Al2O3 in Pbcn, Te substituting for Al, 6.25% Te / r2SCAN meta-GGA / calculated width of the largest electronic gap close to EF 2.319 eV / calculated energy gap between occupied and unoccupied states 1.192 eV; vs observed: undoped Al2O3 (R-3c): band gap = 8.8 eV